Crystal, Space group, Case, measured, Functional, Remark, Result
(010) ordered GaP0.25As0.75 surface, "Cm, monoclinic", 4.0 Å thin film, "GaP0.25As0.75 (alloy, F-43m): band gap = 1.72 eV (film, photoluminescence)", MS2, -, calculated smallest direct gap 2.041 eV
TiSSe, "P63mc, hexagonal", "two-dimensional crystal, thickness of 2 layers", -, DFT (LDA), doubtful, vacuum work function 5.7 eV
HgZn2S3, "P63mc, hexagonal", -, -, DFT (PBE), -, a-axis length 3.955 Å; length of lattice vector c 19.71 Å
B20 CoSi, P213, "(001) surface, 11.1 Å film", -, DFT (PBE), -, E_surf 1.9 J m⁻²
MgO (magnesia), -, "(110) facet, 14.9 Å thin film", "MgO (rocksalt, Fm-3m): electron affinity = 0.85 eV (300 K)", DFT (LDA), -, electron affinity 2.9 eV
Ge3N4, P31c, -, -, hybrid DFT (HSE06), -, calculated largest energy gap near the Fermi level 3.862 eV; calculated highest occupied to lowest unoccupied eigenvalue gap 3.862 eV
InAs (indium(III) arsenide), -, "neutral V_In center, supercell size: 32 atoms, chemical potential limit: In-rich", -, DFT (PBE), doubtful: it includes the strain energy of another functional's geometry, formation energy 2.7 eV
NiAg, P4/mmm, -, -, PW91, -, calculated VBM–CBM gap 0.0 eV